First-principles data

When the V(Ga)⁰ defect in GaCoFeSi in No. 216 (32-atom supercell, referenced to the pure elements) is calculated with WC (remark: doubtful: it includes the strain energy of another functional's geometry), the defect formation energy is 0.74 eV.
We ran DFT (PBEsol) on the Se(O) defect (5-fold site) in V2MgO6 in No. 12 (1 in every 36 substituted) and found that its substitutional energy is 3.96 eV.
When GaCoRuMn (110) in No. 216 (thickness t = 6.1 Å) is calculated with hybrid DFT (HSE06), the theoretical energy gap is 0.00 eV.
When Pd4Cu3In2 in C2/m is calculated with PET-MAD-S 1.6 (machine-learned potential), the bulk elastic modulus is 126 GPa.
We ran DFT (r2SCAN) on In2AuAg3Ba3 in No. 8 and found that its formation energy is -0.45 eV per atom.
When the V(Cu)⁰ defect (4-fold site) in Zn8Cu3Ca3 in No. 12 (28-atom simulation cell) is calculated with DFT (PBEsol), the electronic density of states near the Fermi level (within about 0.4 eV) is 0.410 states/eV per atom.
When ordered In0.125Ga0.375Al0.5Sb0.125As0.875 in No. 1 is calculated with DFT (PBEsol), the formation energy is -0.30 eV per atom.
When Pt4HfS4Se6 in No. 8 is calculated with EV93, the electron effective mass is 0.61 mₑ.
When WVNb2 in No. 225 is calculated with hybrid DFT (HSE06), the electronic density of states near the Fermi level (within about 0.2 eV) is 1.054 states/eV per atom and the mean carrier speed at the Fermi energy is 6.095 10⁵ m/s.
We ran vdW-DF-cx on the (001) surface of rock-salt InSe in Fm-3m (11.6 Å film) and found that its electronic density of states near the Fermi level (within about 0.2 eV) is 0.419 states/eV per atom.
When Ga6PdPtBa2 (11-20) in No. 166 (thickness t = 9.8 Å) is calculated with hybrid DFT (HSE06), the theoretical energy gap is 0.00 eV.
When In2Ba3O5Cl2 in No. 139 is calculated with DFT (PBEsol), the theoretical maximum bandgap in the neighbourhood of the Fermi energy is 1.653 eV and the theoretical ε(lowest unoccupied) − ε(highest occupied) is 1.653 eV.
When Cd0.25Zn0.75S (alloy, P63mc) is measured, the band gap is 3.2 eV (film, optical absorption). When ordered Cd0.25Zn0.75S in No. 160 is calculated with HISS, the theoretical lowest direct band-gap energy E_dir is 3.188 eV.
When a (001) film of In2HfO5 (about 11 Å thick (on the ordered crystal's own axes), with V for the outermost In) is calculated with vdW-DF, the maximum atom-resolved spin moment is 1.904 μB.
When HfNb2Ge in Cmcm is calculated with r2SCAN+SOC, the electronic density of states near the Fermi level (within about 0.2 eV) is 0.576 states/eV per atom.
When Ti4C3Sb in No. 194 is calculated with DFT (r2SCAN), the a is 3.149 Å and the length of lattice vector c is 23.23 Å.